## Rb2Pt2Ge (space group P-3m1), no spin
optB86b-vdW results
volume: 35.1 Å³/atom

## Ruddlesden-Popper Ba2SnO4 (space group I4/mmm)
r²SCAN+rVV10, harmonic results
lowest optical phonon at Γ (negative if imaginary) by r2SCAN: 94 cm⁻¹
highest phonon at Γ without the LO shift by r2SCAN: 623 cm⁻¹
lowest phonon among the waves that double the cell (negative if imaginary) by r2SCAN: 48 cm⁻¹
most imaginary phonon (negative, or 0 if there is none) by r2SCAN: 0 cm⁻¹
top of the phonon spectrum by r2SCAN: 724 cm⁻¹
mean phonon frequency by r2SCAN: 269 cm⁻¹

## orthorhombic Fe3B (space group Pnma), (101) surface, slab: large
RPBE results
adsorption energy of S by RPBE: -2.52 eV

## Au4Cr (301) surface (space group I4/m)
r²SCAN results
work function: 4.69 eV

## CuGeAsS (space group R3m), temperature: 300, bands: hse06, doping: 20
r²SCAN's bands fitted to HSE06's (with spin-orbit coupling) results
band gap of the bands used, in HSE06 with spin-orbit coupling, negative for an overlap: 0.40 eV

## In6Ba8O17 (010) surface (space group C2/m)
r²SCAN results
surface energy: 0.53 J/m2

## K2EuWO8P (space group Ibca)
r²SCAN results
volume: 16.4 Å³/atom
measured: volume 16.31 Å³/atom (293 K, diffraction)

## Zr6GaN4 (space group Cmcm)
GGA-PBEsol results
magnetic moment: 0.00 μB/atom

## Rh4Ce3 (10-10) surface (space group R-3)
r²SCAN results
surface energy: 1.15 J/m2

## ordered Cd0.25Zn0.75Se (210) surface (space group Pmn2_1)
r²SCAN+rVV10 results
ionization potential: 5.92 eV

## RuPdAl2 (space group P4/mmm), (102) surface
r²SCAN results
work function: 4.79 eV

## IrSb2 (space group P2_1/c)
HSE results
theoretical band gap: 0.76 eV
measured: band gap 0.98 eV (polycrystal, from high-temperature transport measurements)

## In3Li8 (space group R-3m)
r²SCAN results
magnetic moment: 0.00 μB/atom

## AsPO4 (space group Pnma)
r²SCAN+D4 results
magnetic moment: 0.00 μB/atom

## SrIr4Ge6 (space group I-42m), (100) surface
r²SCAN results
surface energy: 1.18 J/m2

## CuSbS3 (space group R-3)
HSE results
theoretical least direct gap: 0.93 eV

## tetragonal Mo2B (001) surface
RPBE results
adsorption energy of O by RPBE: -1.73 eV
adsorption energy of C by RPBE: 0.22 eV
adsorption energy of C less that of O by RPBE: 1.95 eV

## UCr2Al20 (space group Fd-3m)
r²SCAN results
volume: 16.0 Å³/atom

## BiPt3SbSe2 (space group C2/m)
r²SCAN results
density: 11.52 g/cm³
energy above competing phases: 48 meV/atom
cohesive energy: 4.21 eV/atom
states at Fermi level: 0.28 per eV per atom

## Ni3BaAs2 (001) surface (space group C2/m), ISPIN = 1
r²SCAN results
work function: 1.56 eV

## Al5Zn12Ca2 (space group R-3m)
LDA results
density: 5.62 g/cm³
energy above competing phases: 28 meV/atom
states at Fermi level: 0.25 per eV per atom

## MnCeSi (space group P4/nmm)
r²SCAN results
largest atomic moment: 3.60 μB
magnetisation: 0.00 T
size of the spin polarisation at Fermi level: 0.00 %

## Ga4GeSb2Te (space group I-42m)
r²SCAN results
density: 5.42 g/cm³
energy above competing phases: 5 meV/atom
cohesive energy: 3.06 eV/atom

## Ta3Zr3N (space group Fd-3m)
LDA results
density: 11.60 g/cm³
energy above competing phases: 64 meV/atom
states at Fermi level: 1.04 per eV per atom